Within DFT-LDA, NaCuS in P4/nmm (on the lattice of NaCuSe) is found to have a K_0 of 25 GPa. As measured, Si (Fd-3m) has a volume of 20.02 Å³/atom (298 K, diffraction). β-tin elemental silicon in I41/amd was studied in GGA-PBE, where its mean atomic volume equals 15.3 Å³ per atom. Within PBE+D3(BJ), 3R-MoSSe in R3m (-2% (0001) biaxial strain) is found to have a minimum optical phonon frequency ω_min at the Γ point (imaginary modes negative) of 208.3 1/cm, a mean electronic dielectric constant ε_∞ of 13.77 and a directionally averaged long-wavelength refractive index of 3.711. CsPbSnF5 in Fmmm was studied in GGA-PBE (remark: doubtful), where its harmonic average of the effective mass of holes over crystal directions equals 1.690 m_0. As measured, Bi (R-3m) at ambient pressure has a volume of 35.39 Å³/atom (diffraction). Within GGA-PBE, simple cubic Bi in Pm-3m (at 0.5 GPa) is found to have a mean atomic volume of 34.8 Å³ per atom. Within RPBE+SOC, LaYO3 in P-3m1 (+3.6% biaxial strain in the (0001) plane, other dimensions held) is found to have a strain energy per atom of 35.34 meV/atom and an avg. in-plane stress (+ = tension) of 9.195 GPa. CsCaH3 (caesium calcium hydride) in Pm-3m was studied in GGA-PBEsol, where its static ε_r equals 9.6. ordered Mg0.4Zn0.6O in Imm2 was studied in GGA-PBEsol, where its mean atomic volume equals 11.8 Å³ per atom. Sn2CGe in P63mc (+2% biaxial strain in the (0001) plane) was studied in r2SCAN meta-GGA, where its electronic DOS in a window of about ±0.2 eV centered on the Fermi energy equals 0.142 states/eV per atom. Within HSE06@PBE, a sheet of CaSn3O4 (+1% biaxial strain in its plane) is found to have a calculated direct gap E_g,dir of 2.730 eV. ordered Cu3Sn0.5Si0.25Ge0.25 in Fmm2 (-2% (010) biaxial strain) was studied in MACE-MPA-0 (machine-learned potential), where its mean atomic volume equals 13.3 Å³ per atom. Within MACE-MPA-0 (machine-learned potential), ordered Cd0.5Zn0.5S in R3m is found to have an elastic stiffness coefficient c44 of 18.02 GPa, a Poisson's ratio (Voigt–Reuss–Hill average) of 0.333, a polycrystalline longitudinal sound velocity of 4.444 km s⁻¹, an aggregate shear-wave velocity V_S of 2.223 km s⁻¹ and a Debye temperature from elastic constants of 260.5 K. As measured, ZnS (P63mc) has a volume of 19.81 Å³/atom (4-layer polytype, diffraction). 4H-zinc(II) sulfide was studied in revPBE+D3(BJ), where its mean atomic volume equals 19.1 Å³ per atom. MgCdPI in P3m1 (+1% (0001) biaxial strain) was studied in GW (G0W0@PBE), where its calculated bandgap energy equals 1.11 eV. HfSiC2 in R3m was studied in GGA-PBEsol, where its calculated direct gap E_g,dir equals 1.208 eV. Ag2CO3 in P21/m (+1.2% shear strain between [100] and [010]) was studied in GGA-PBE (remark: doubtful), where its harmonic average of the effective mass of holes over crystal directions equals 1.158 m_0.